{"compound": "Be4ZrTi", "space_group": "Immm", "system": "+0.5% biaxial strain in the (001) plane", "method": "PET-MAD-S 1.6 (machine-learned potential)", "mean atomic volume [Å^3/atom]": 12.7}
{"compound": "ordered Zn0.25Mg0.75S0.75Se0.25", "space_group": "R3m", "system": "biaxially strained by +0.5% in the (11-20) plane", "method": "DFT-PBEsol", "mean atomic volume [Å^3/atom]": 22.6}
{"compound": "FeCr2S4", "space_group": "C2/m", "method": "DFT (r2SCAN)", "mean atomic volume [Å^3/atom]": 13.6, "lab value": "FeCr2S4 (Fd-3m): volume = 17.85 Å³/atom (diffraction)"}
{"compound": "Sn6O", "space_group": "P-31m", "method": "DFT (r2SCAN)", "mean atomic volume [Å^3/atom]": 24.3}
{"compound": "LaZnAl3", "space_group": "I-4m2", "method": "DFT (r2SCAN)", "mean atomic volume [Å^3/atom]": 20.7}
{"compound": "LiAlS2", "space_group": "P-4m2", "method": "DFT-PBEsol", "mean atomic volume [Å^3/atom]": 19.5}
{"compound": "Co4RuWSi4", "space_group": "Cmmm", "method": "DFT-PBEsol", "mean atomic volume [Å^3/atom]": 12.1}
{"compound": "Ga2Al2N3P", "space_group": "P3m1", "method": "hybrid DFT (HSE06)", "mean atomic volume [Å^3/atom]": 12.8}